formula & symmetry & case & theory & remark & result & observed \\
\hline
CdHgSSe & R3m & Al$_\text{Hg}$ center, at a (0001) biaxial strain of -3% (ordered structure's axes), site fraction 1/7 & PBEsol & - & unit cell dimension a 4.110 Å; c 21.18 Å; mean dopant–neighbour distance over the 4 closest atoms 2.314 Å; lattice volume change on a per-atom basis -0.601 % & - \\
HfRhSi & P-62m & - & PET-MAD-S 1.6 (machine-learned potential) & - & VRH shear modulus G 99.84 GPa; Hill-averaged Young's modulus 253.0 GPa; c$_{11}$ 325.5 GPa; c$_{12}$ 102.4 GPa; c$_{13}$ 130.1 GPa; c$_{33}$ 255.7 GPa & - \\
ZnS(001) surface & P4$_2$/mnm & film thickness 11.4 Å & PBE+D3(BJ) & - & ionization potential 6.05 eV & ZnS (phase not stated): ionisation energy = 7.5 eV \\
Na$_3$Sn & - & (100)-oriented film, ~10 Å thick, outermost Na replaced by La & r2SCAN+D3(BJ)+SOC & - & WF 2.92 eV & - \\
ordered Hf$_{0.5}$Ti$_{0.5}$Ge(010) surface & Amm2 & film thickness 5.7 Å & r2SCAN+rVV10 & - & WF 4.16 eV & - \\
NbFeSb half-Heusler(110) surface & - & film thickness 12.6 Å & PBE & doubtful & WF 4.10 eV & - \\
4H-GaSe & - & - & rev-vdW-DF2 & - & atomic volume 25.0 Å³/atom & volume = 24.41 Å³/atom (diffraction) \\
cubic Ag$_2$O & - & - & WC & doubtful: it includes the strain energy of another functional's geometry & heat of formation -0.05 eV atom⁻¹ & formation enthalpy = -30.6 kJ/mol (298 K) \\
ordered Ga$_{0.75}$Al$_{0.25}$As & Cm & - & MACE-MPA-0 (machine-learned potential) & - & atomic volume 23.7 Å³/atom & - \\
HfTaSi & Amm2 & (010) surface, 7.1 Å film & PBEsol & doubtful: it includes the strain energy of another functional's geometry & surface energy 2.30 J/m2 & - \\
HfZr$_2$TiO$_8$ & I-4 & neutral Va$_\text{O}$ center (3-fold site), supercell of 24 atoms & PBE & - & average outward relaxation of the first-neighbor shell around the defect -0.025 Å; largest host-atom relaxation distance 0.193 Å & - \\
Sn$_3$GeS$_4$Se$_4$ & P3m1 & - & PBE+D3(BJ) & - & bulk elastic modulus 36 GPa & - \\
TaVP$_2$ & Imm2 & - & PBE & - & computed E$_{gap}$ 0.00 eV & - \\
Sc3In2N5 & Immm & - & PBEsol & doubtful & mean high-frequency relative permittivity 9.533; static refractive index n(0) averaged over directions 3.087 & - \\
W$_2$MoCrN$_4$ & P3m1 & neutral Va$_\text{W}$ center (site 1 of 2), 32-atom cell, chemical potentials of the pure elements & LAK & doubtful: it includes the strain energy of another functional's geometry & formation enthalpy -2.24 eV & - \\
PdNiSi$_2$(100) surface & Pmn2$_1$ & film thickness 8.5 Å & PBEsol & - & surface energy 1.81 J/m2 & - \\